Calculated properties

Within PBEsol, CoNiAl2 (No. 123) (P = 6 GPa) is found to have an average volume per atom of 11.1 Å³ per atom. Experimentally, unstrained AlN (P63mc) has a volume of 10.43 Å³/atom (diffraction). Within PBE, layered hexagonal AlN (No. 194) (under biaxial strain of -1.5% in the (10-10) plane) is found to have an average volume per atom of 9.8 Å³ per atom. Experiment gives FeSb2 (Pnnm) a volume of 20.32 Å³/atom (diffraction). Within PBEsol, FeSb2 (No. 58) is found to have an average volume per atom of 19.3 Å³ per atom. Mg3Cd3Zn2S8 (C2/m) (at 3 GPa) was studied in vdW-DF-cx, where its average volume per atom equals 17.7 Å³ per atom.